Computed values

Task: estimate the r2SCAN result for rhombohedral YScIn2N4 (R-3m, No. 166) ([0001] axis strained uniaxially by +0.8%).
Answer: cell volume per atom 13 Å³ per atom

Task: estimate the HSE06 result for Al5P2As2Bi (R3m) (-1% biaxial strain in the (0001) plane).
Answer: strain energy 2.480 meV atom⁻¹ and average in-plane stress (tensile positive) -1.642 GPa

Task: estimate the HSE06 result for Mg6AgZn (I4/mmm).
Answer: DOS within ~0.2 eV of EF 0.283 states/eV per atom

Q: What does PET-OMat-S (machine-learned potential) give for orthorhombic Fe3NiCo2 (Cmmm, No. 65)?
A: The GH is 56.48 GPa, the polycrystalline Young's modulus (Hill) is 152.7 GPa, the polycrystalline Poisson's ratio ν (Hill average) is 0.351, the longitudinal sound speed in the polycrystalline material is 5.443 km/s, the transverse sound velocity vt of the polycrystalline aggregate is 2.606 km/s and the θD from the mean sound velocity is 387.1 K.

Q: What does r2SCAN give for orthorhombic CsAuCdSe2 (Cmme, No. 67) ((001)-plane biaxial strain: -0.75%)?
A: The longest Cd–X distance (X = first-shell neighbor) is 2.701 Å and the εzz (z normal to the (001) plane) is 0.796 %.

Task: estimate the r2SCAN+D3(BJ)-ATM result for orthorhombic Rb3K3OTe2 (Fmm2, No. 42) (remark: without LO-TO splitting).
Answer: top zone-centre optical mode 330 cm^-1

Q: What does LDA give for orthorhombic Ta2HfSi6 (C222, No. 21)?
A: The DOS within ~0.2 eV of EF is 0.209 states/eV per atom.

Task: estimate the PBEsol result for BaCaAuP (F-43m) (remark: doubtful).
Answer: static relative permittivity 46

Task: estimate the TM result for tetragonal Ir4CuAl3 (P4/mmm, No. 123).
Answer: DOS within ~0.2 eV of EF 0.342 states/eV per atom

In the lab, unstrained BaTiO3 (perovskite) shows a refractive index of 2.4 (optical). In the lab, unstrained BaTiO3 (tetragonal perovskite, P4mm) shows an electronic permittivity of 5.3 (single crystal, ellipsometry).
Task: estimate the PBEsol result for rhombohedral BaTiO3 (R3m, No. 160) ((11-20)-plane biaxial strain: -0.8%).
Answer: frequency of the lowest Γ-point optical mode (negative values denote imaginary frequencies) 155.8 cm^-1, average high-frequency dielectric constant 6.142 and long-wavelength refractive index n∞ averaged over polarisation directions 2.478

Q: What does r2SCAN give for tetragonal Sr4Sb2O (I4mm, No. 107) (+2% strain along [001], no Poisson relaxation)?
A: The frequency of the lowest Γ-point optical mode (negative values denote imaginary frequencies) is 67.93 cm^-1, the average high-frequency dielectric constant is 7.127 and the long-wavelength refractive index n∞ averaged over polarisation directions is 2.670.

Task: estimate the r2SCAN result for cubic Cs2VMnF6 (Fm-3m, No. 225) (remark: doubtful: two programs disagree under PBEsol).
Answer: average electron effective mass 8.56 m_0